Simulation summary

r²SCAN predicts that the (001) surface of rock-salt HfN (Fm-3m) (6.8 Å film) has a calculated band gap of 0.00 eV. As measured, bulk HfN (Fm-3m) has a band gap of 0 eV (a metal, no gap). GGA-PBEsol predicts that P substituting for Ge in Si4GeC3 (P-43m) (1 in 4) has a substitution energy of -2.61 eV.